Crystal	Space group	System	Functional	Result	measured
Ga2 In1 N4 Y1	#82	under biaxial strain of -3.6% in the (001) plane, other dimensions fixed	DFT-r2SCAN	lowest optical-branch frequency at the BZ center (negative for an imaginary mode) 142.7 cm-1; direction-averaged optical dielectric constant 6.104; n_avg (long-wavelength limit, mean over directions) 2.471; optical birefringence (extraordinary minus ordinary) -0.029	-
Ag1 Mo1 Ru2	#123	-	DFT-HSE06	calculated band gap 0.0 eV	-
rocksalt GaTe	-	-	HISS	V/N 25 Å³/atom	GaTe (C2/m): volume 29.94 Å³/atom (diffraction)
Pt2 S2 Te4 Zr1	#156	(0001) plane strained biaxially by +1.5%	BEEF-vdW	density of states within about 0.2 eV of the Fermi energy 0.452 states/eV per atom; elastic strain energy 2.981 meV/atom; average of the two in-plane principal stresses (tension taken as positive) 1.169 GPa	-
Bi1 La1 O2 Se1	#11	uniaxial strain ε = -3% along [001]	MACE-MPA-0 (machine-learned potential)	elastic strain energy 5.617 meV/atom; uniaxial tensile stress (negative in compression) -2.790 GPa	-
Au1 C1 Fe1 Mn1	#10	-	HSE12	calculated band gap 0.0 eV	-
RbMg4Sb3	P4/mmm	at 2 GPa	LC-ωPBE+SOC	lowest optical-branch frequency at the BZ center (negative for an imaginary mode) 56.03 cm-1	-
AuO2F6	P-1	at 1 GPa	HSE06+D3(BJ)	V/N 13 Å³/atom	AuO2F6 (P-1) at ambient pressure: volume 13.06 Å³/atom (diffraction)